Simulation summary

ordered In0.5Al1.5O3 (No. 146), +1.5% isotropic strain within the (11-20) plane | DFT (PBEsol) | calculated energy gap 3.49 eV
Mn7FeC2 (No. 123) | DFT (LDA) (remark: doubtful) | mass per unit volume 7.862 g/cc | mean distance to the closest neighbouring atom 1.978 Å | unit-cell edge length a 5.187 Å | length of lattice vector c 3.645 Å | mean bond length between the Fe site and its 2 nearest neighbours 1.823 Å
NiCoSi2 (No. 4) | r²SCAN+rVV10 | electronic DOS in a window of about ±0.2 eV centered on the Fermi energy 0.400 states/eV per atom
Pt2VSe6 (No. 164) | rev-vdW-DF2 | magnetization M 0.14 μB/atom
Sc4N3F3 (No. 5), uniaxial ε_[100] = +2%, ε_⊥ = 0 | PET-MAD-S 1.6 (machine-learned potential) | ΔE vs. the undeformed cell 3.342 meV/atom | uniaxial stress (tension positive) 4.101 GPa
CaCN2 (R-3m) | PET-OMat-S (machine-learned potential) | mean atomic volume 14.9 A^3/atom; vs measured: volume 14.54 Å³/atom (diffraction)
WSeTe (No. 187) | DFT (LDA) | E_f -0.23 eV/atom
GeSnC (No. 156) | revTPSS | electronic DOS in a window of about ±0.2 eV centered on the Fermi energy 0.394 states/eV per atom
Co6FeMn (No. 123), -1.6% [110] uniaxial strain | DFT (LDA) | unit-cell edge length a 3.364 Å | length of lattice vector c 6.838 Å | mass per unit volume 9.966 g/cc | mean distance to the closest neighbouring atom 2.359 Å | smallest first-neighbour distance of iron 2.359 Å | largest Fe–ligand distance in the first coordination shell 2.413 Å
TaNbC2 (P-6m2) | r²SCAN+SOC | E_f -0.28 eV/atom
VSe (vanadium monoselenide) (No. 63), under 4 GPa | MACE-MPA-0 (machine-learned potential) (remark: doubtful: it relaxed to a cell whose proportions differ from the given one's by over 8%) | mean atomic volume 17.1 A^3/atom; vs measured: VSe (P63/mmc) at ambient pressure: volume 16.59 Å³/atom (diffraction)
TiTaAl6 (P4/mmm), -1% biaxial strain in the (001) plane | DFT (PBE) | out-of-plane strain ε_⊥ for the (001) orientation 0.391 %
Ag3In4Sb (Pm) | DFT (PBEsol) | E_f 0.02 eV/atom
CoFeLi2O4 (No. 10) | hybrid DFT (HSE06) | highest spin magnetic moment among all atomic sites 4.011 μB
delta-HAlO2 (No. 31) | PBE+D3(BJ) | relative energy vs. the Pnma polymorph 21.02 meV/atom
GaIn2NSb2 (No. 156) | DFT (PBE) | minimum optical phonon frequency ω_min at the Γ point (imaginary modes negative) 32.61 cm-1
CuCdO2 (No. 160), +1% [0001] uniaxial strain | DFT (PBE) | mean atomic volume 14.2 A^3/atom
MoHfO5 (No. 6), -1.5% isotropic strain within the (001) plane | PW91 | hole conductivity effective mass (directional harmonic mean) 1.893 m₀
Sr2ZrSnO6 (Amm2) | DFT (LDA) | calculated energy gap 2.39 eV
ordered WS0.5Te1.5 (No. 156) | HSE06@PBE | calculated energy gap 0.92 eV
BC2N (No. 25), -0.75% isotropic strain within the (100) plane | DFT (PBE) | largest C–ligand distance in the first coordination shell 1.579 Å | out-of-plane strain ε_⊥ for the (100) orientation 0.130 %
Mo3TaC4 (No. 221), with the lattice vectors of TaV3C4 | DFT (r2SCAN) | Voigt–Reuss–Hill shear modulus 241.4 GPa | Young's modulus (Voigt–Reuss–Hill average) 625.2 GPa | elastic modulus C11 1048 GPa | elastic modulus C12 237.8 GPa | elastic modulus C44 168.4 GPa
IrSrBaO4 (No. 107) | DFT (PBEsol) | E_f -2.03 eV/atom
ordered In0.5Ga0.25Al0.25N (No. 156) | DFT (PBE) | mass per unit volume 5.848 g/cc | mean distance to the closest neighbouring atom 2.012 Å | unit-cell edge length a 3.370 Å | length of lattice vector c 11.04 Å | mean bond length between the N site and its 4 nearest neighbours 2.069 Å